Simulation summary

Compound  Symmetry  Case  Theory  Calculated band-gap energy [eV]  measured
Na2ZnSn2S6  Fdd2  -  RPBE  1.72  band gap = 2.71 eV (orthorhombic)
NiWO4  P2/c  on the r2SCAN+U structure  mBJ  3.56  band gap = 2.97 eV (wolframite)
tetragonal lanthanum oxide chloride  P4/nmm  -  HSE06+D3  5.62  -
EuCd2P2  P-3m1  -  revPBE+D3  0.00  band gap = 1.23 eV (4 K, infrared transmission edge)
triclinic Tl4Nb2S11  P-1  based on the r²SCAN-rVV10 crystal structure  G0W0 from r2SCAN, plus r2SCAN's shift by spin-orbit coupling  2.05  -
Re2O7  P212121  -  r2SCAN0  5.41  -
pyrochlore Y2Ti2O7  Fd-3m  -  HSE06+D3  4.61  -
cubic copper(II) aluminate  Fd-3m  -  r2SCAN0  4.43  -